First-principles data

disodium chromate (100) [No. 121], 11.0 Å thick / HSE12s / calculated band gap Eg 4.6 eV
PbSnCdBeAs4 [No. 82] / vdW-DF3-opt2 / calculated band gap Eg 0.0 eV
CuAg9 [No. 12] / HISS / calculated band gap Eg 0.0 eV
Hg4Po3Te [Pm-3m] / HSE06 / calculated band gap Eg 0.0 eV
SnGeSSe3 [P21/m], sheet, 2 layers / HSE06+D3 / calculated band gap Eg 1.0 eV
HgAg2GeO2Te2 [No. 5] / HSE06 / calculated band gap Eg 0.6 eV
Cu3SrSi2 (10-10) [No. 194], 10.4 Å thick / HISS / calculated band gap Eg 0.0 eV
AgRh3Ni4Pt [Cm] / HSE06 (remark: doubtful: the cell isn't fully relaxed) / calculated band gap Eg 0.0 eV
ordered WSe0.5Te1.5 [No. 6], 2D sheet, 2-layer slab / HSE06+D3(BJ) / calculated band gap Eg 0.0 eV
CaCu2O3 [Pmmn] / PBEsol+U / calculated band gap Eg 0.0 eV
hafnium(IV) nitride [No. 12] / r²SCAN+rVV10 / calculated band gap Eg 1.2 eV [experiment: Hf3N4 (I-43d): band gap = 1.8 eV (at an unstated temperature, by x-ray absorption and emission)]
Ga5Au2 (001) [No. 15], 9.8 Å thick / PBEsol+D3(BJ) / calculated band gap Eg 0.0 eV
PdHfSi (10-10) [No. 189], 7.6 Å thick / r²SCAN+rVV10+SOC / calculated band gap Eg 0.0 eV
SrGe2P2 [No. 166], 2D sheet, 1-layer slab / HSE06 / calculated band gap Eg 1.2 eV
Ga2Fe3Ge4 [No. 63] / PBEsol / calculated band gap Eg 0.0 eV
cesium hexafluoroaurate (11-20) [No. 166], 4.0 Å thick / r²SCAN+rVV10 / calculated band gap Eg 2.8 eV
YGeBi (001) [No. 63], 12.4 Å thick / HSE06 / calculated band gap Eg 0.0 eV
Ba2Al [C2/m], (010) surface, 4.5 Å film / vdW-DF2 / calculated band gap Eg 0.0 eV
silver trifluoride (001) [No. 62], 8.4 Å thick / HSE06 (remark: doubtful) / calculated band gap Eg 0.6 eV
CoLa3 (001) [No. 62], 16.2 Å thick / HSE06 / calculated band gap Eg 0.0 eV [experiment: bulk CoLa3 (Pnma): band gap = 0 eV (a metal, no gap)]
Mo3Cr4 [I4/mmm], (110) surface, 8.4 Å film / HISS / calculated band gap Eg 0.0 eV
Mn2Fe4CoNi2Pd3 [Pmm2] / HSE06 / calculated band gap Eg 0.0 eV
Sc2PtPd, (110) film, about 9 Å thick, with Ni for the outermost Pd / PBEsol / calculated band gap Eg 0.0 eV
SrPt2CuSi2, (10-10) film, about 11 Å thick (on the ordered crystal's own axes), with Ni for the outermost Pt / HSE06 / calculated band gap Eg 0.0 eV
YSeO3F [No. 11] / HSE06 / calculated band gap Eg 5.6 eV
MgCd3O4 [Pmmm] / LDA / calculated band gap Eg 0.0 eV
V2CoS4 [No. 12] / HSE06 / calculated band gap Eg 0.0 eV
A15 AuTa3 / optB86b-vdW / calculated band gap Eg 0.0 eV [experiment: band gap = 0 eV (A15, a metal, no gap)]
strontium sulphide, (001) thin film, roughly 15 Å in thickness, outermost Sr sites occupied by Pb / HSEsol / calculated band gap Eg 1.9 eV
Nb8Ge [No. 69] / HSE06 / calculated band gap Eg 0.0 eV
Ba2Ga2Al2Se7S [Cm] / DD-r²SCANH / calculated band gap Eg 3.5 eV
Mo2BaO6 [No. 12] / OFR2 / calculated band gap Eg 1.5 eV